tetragonal NaInO (No. 123) by PBE+D4 → density of states N(E) averaged over approximately E_F ± 0.2 eV 0.220 states/eV per atom, mean Fermi velocity ⟨v_F⟩ 5.281 10⁵ m/s
NiW (P4/mmm), +3.6% shear strain between [100] and [001] by AM05 → density of states N(E) averaged over approximately E_F ± 0.2 eV 0.906 states/eV per atom, total energy per atom referenced to zero strain 9.364 meV per atom, shearing stress 6.429 GPa
hexagonal Sn2InAg (No. 187) by LDA+SOC (remark: doubtful) → density of states N(E) averaged over approximately E_F ± 0.2 eV 0.445 states/eV per atom
rhombohedral Mo2As2O (No. 166) by LAK → density of states N(E) averaged over approximately E_F ± 0.2 eV 0.693 states/eV per atom
monoclinic CuCoHf4 (No. 12) by PBE → density of states N(E) averaged over approximately E_F ± 0.2 eV 0.769 states/eV per atom, spin polarisation near the Fermi level 6.58 %, maximum local spin moment 0.818 Bohr magnetons
AlB3N3As (P3m1), at 1 GPa by GFN1-xTB (tight binding) → density of states N(E) averaged over approximately E_F ± 0.2 eV 0.267 states/eV per atom
orthorhombic SnPb5CaGeO2 (No. 38) by r2SCAN → density of states N(E) averaged over approximately E_F ± 0.2 eV 0.191 states/eV per atom
orthorhombic niobium phosphide (NbP) (No. 62), on the lattice of WP by PBE → density of states N(E) averaged over approximately E_F ± 0.2 eV 0.344 states/eV per atom
orthorhombic Ti2Cl3I3 (No. 38) by r2SCAN (remark: doubtful) → density of states N(E) averaged over approximately E_F ± 0.2 eV 0.295 states/eV per atom, spin polarisation near the Fermi level 10.52 %
tetragonal MnNa4N2S (No. 123), at 3 GPa by rSCAN → density of states N(E) averaged over approximately E_F ± 0.2 eV 0.230 states/eV per atom
famatinite Cu3SbS4 (I-42m) by LDA → density of states N(E) averaged over approximately E_F ± 0.2 eV 0.265 states/eV per atom
MnPtAgSn (F-43m) by PBE → density of states N(E) averaged over approximately E_F ± 0.2 eV 0.360 states/eV per atom, mean Fermi velocity ⟨v_F⟩ 6.513 10⁵ m/s, spin polarisation near the Fermi level -6.33 %, maximum local spin moment 4.180 Bohr magnetons
orthorhombic cobalt monoboride (CoB) (No. 62), -2.25% biaxial strain in the (001) plane by PBEsol (remark: doubtful) → density of states N(E) averaged over approximately E_F ± 0.2 eV 0.132 states/eV per atom
MoNbS3Se, atomically thin sheet by rev-vdW-DF2 → density of states N(E) averaged over approximately E_F ± 0.2 eV 0.477 states/eV per atom
Co2NiGe6 (P-3m1) by PBE (remark: doubtful) → density of states N(E) averaged over approximately E_F ± 0.2 eV 0.277 states/eV per atom
tetragonal Sn2HF (No. 115), at 6 GPa by LDA → density of states N(E) averaged over approximately E_F ± 0.2 eV 0.315 states/eV per atom, mean Fermi velocity ⟨v_F⟩ 7.868 10⁵ m/s
cubic AlAgLi2 (No. 216) by LAK → density of states N(E) averaged over approximately E_F ± 0.2 eV 0.312 states/eV per atom, mean Fermi velocity ⟨v_F⟩ 10.49 10⁵ m/s
3R-tantalum disulfide by r2SCAN+rVV10 → density of states N(E) averaged over approximately E_F ± 0.2 eV 0.747 states/eV per atom, mean Fermi velocity ⟨v_F⟩ 2.693 10⁵ m/s
rhombohedral iron platinum (FePt) (No. 166) by PBEsol → density of states N(E) averaged over approximately E_F ± 0.2 eV 0.768 states/eV per atom, mean Fermi velocity ⟨v_F⟩ 4.408 10⁵ m/s, spin polarisation near the Fermi level -50.40 %, maximum local spin moment 2.842 Bohr magnetons [experiment: FePt (P4/mmm): ordered moment 2.8 μB (for Fe)]
Cr2VTe4 (C2/m), -3% biaxial strain in the (001) plane by PBEsol → density of states N(E) averaged over approximately E_F ± 0.2 eV 0.560 states/eV per atom, spin polarisation near the Fermi level 35.61 %, maximum local spin moment 2.839 Bohr magnetons, total energy per atom referenced to zero strain 16.68 meV per atom, half-trace of the in-plane stress tensor (compression negative) -4.244 GPa
orthorhombic Ni3Ru3Fe2 (No. 47), -2.4% uniaxial strain along [010] by r2SCAN → density of states N(E) averaged over approximately E_F ± 0.2 eV 0.774 states/eV per atom, spin polarisation near the Fermi level -2.79 %, maximum local spin moment 2.883 Bohr magnetons
TiCrO3 (R32), +1% biaxial strain in the (0001) plane by PBE (remark: doubtful) → density of states N(E) averaged over approximately E_F ± 0.2 eV 0.283 states/eV per atom, spin polarisation near the Fermi level -77.84 %
tetragonal AlIrCoTi (No. 99) by LAK → density of states N(E) averaged over approximately E_F ± 0.2 eV 0.315 states/eV per atom, mean Fermi velocity ⟨v_F⟩ 3.952 10⁵ m/s, spin polarisation near the Fermi level 86.83 %, maximum local spin moment 1.439 Bohr magnetons
GaAlSb2 (Cm), +1.12% shear strain between [100] and [010] by rSCAN → density of states N(E) averaged over approximately E_F ± 0.2 eV 0.364 states/eV per atom, mean Fermi velocity ⟨v_F⟩ 9.694 10⁵ m/s
orthorhombic NiCoGe2 (No. 31) by LDA → density of states N(E) averaged over approximately E_F ± 0.2 eV 0.371 states/eV per atom
tetragonal WNb2CN2 (No. 107) by LDA → density of states N(E) averaged over approximately E_F ± 0.2 eV 0.432 states/eV per atom
Nb2Se3S, atomically thin sheet by GFN1-xTB (tight binding) → density of states N(E) averaged over approximately E_F ± 0.2 eV 1.373 states/eV per atom
R8 germanium, +1% biaxial strain in the (0001) plane by PBEsol → density of states N(E) averaged over approximately E_F ± 0.2 eV 0.152 states/eV per atom
tetragonal Ru2LaKO6 (No. 123), +3.6% shear strain between [110] and [001] by PBEsol → density of states N(E) averaged over approximately E_F ± 0.2 eV 0.684 states/eV per atom, spin polarisation near the Fermi level 7.31 %, total energy per atom referenced to zero strain 3.392 meV per atom, shearing stress 2.538 GPa
cubic indium monosulfide (InS) (No. 216) by LDA → density of states N(E) averaged over approximately E_F ± 0.2 eV 0.585 states/eV per atom, mean Fermi velocity ⟨v_F⟩ 4.623 10⁵ m/s
hexagonal CdAu2Pt2Ge (No. 187), on the lattice of Ni2Au2CdGe by PBE → density of states N(E) averaged over approximately E_F ± 0.2 eV 0.412 states/eV per atom
tetragonal PtSrBaO4 (No. 107) by LAK (remark: doubtful) → density of states N(E) averaged over approximately E_F ± 0.2 eV 0.078 states/eV per atom